First-principles data

Compound & Space group & Method & Remark & Volume [Å³ per atom] & experiment \\
\hline
ordered ZnTe$_{0.5}$Se$_{0.5}$ & P-4m2 & Stillinger-Weber (force field) & - & 26 & - \\
ordered Na$_{0.75}$Li$_{0.25}$Cl & Pm-3m & DFT (LDA) & - & 19 & - \\
Fe2P-type Pt2Ge & P-62m & DFT-PBE & - & 16 & - \\
Ag$_{2}$Cr$_{3}$Se$_{6}$Te & P-62m & DFT-PBEsol & - & 19 & - \\
LaSeBr & Pnma & DFT-PBE & - & 28 & - \\
normal spinel Mg$_{2}$SnO$_{4}$ & - & DFT-PBEsol & - & 11 & - \\
Si$_{7}$C & Cm & DFT-r2SCAN & - & 18 & - \\
GeSi$_{3}$C$_{3}$Sn & P3m1 & PET-OMAD-S (machine-learned potential) & - & 14 & - \\
Al$_{3}$As$_{2}$Sb & Imm2 & DFT-PBE & - & 26 & - \\
ordered In$_{0.5}$Ga$_{0.5}$AlO$_{3}$ & Cm & MACE-MPA-0+D3(BJ) (machine-learned potential) & - & 11 & - \\
Ti$_{2}$AgZn & P4/mmm & MACE-MPA-0 (machine-learned potential) & - & 16 & - \\
W$_{2}$MoO$_{9}$ & P-3m1 & PET-OMat-S (machine-learned potential) & - & 14 & - \\
TaVMo$_{8}$Ge$_{3}$Si$_{3}$ & C2 & DFT-PBE & - & 15 & - \\
Ca$_{3}$LaSn$_{2}$ & P-3m1 & DFT-r2SCAN & - & 31 & - \\
PbSiC$_{2}$ & P3m1 & PET-OMat-S+D3(BJ) (machine-learned potential) & - & 14 & - \\
Si$_{2}$GeC & P-4m2 & DFT-PBEsol & - & 15 & - \\
CoNiAl$_{2}$O$_{6}$ & R3 & DFT-PBEsol & - & 9 & - \\
rock-salt LaSb & - & MACE-MPA-0 (machine-learned potential) & - & 35 & volume = 34.35 Å³/atom (diffraction) \\
CsCl-type NiAl & - & DFT-PBEsol & - & 12 & volume = 11.96 Å³/atom (diffraction) \\
Mn3Sn & P63/mmc & DFT-PBEsol & - & 13 & - \\
Sr$_{3}$Zr$_{2}$NbO$_{9}$ & P-3m1 & DFT-PBE & - & 14 & - \\
ordered Zr$_{0.5}$Ti$_{0.5}$O$_{2}$ & I-4m2 & DFT (LDA) & - & 13 & - \\
ordered Nb$_{0.5}$Ta$_{0.5}$Si & Amm2 & PET-MAD-S 1.6 (machine-learned potential) & doubtful: it relaxed to a cell whose proportions differ from the given one's by over 8% & 16 & - \\
Co2ZrSi2 & I4/mmm & DFT (LDA) & - & 13 & - \\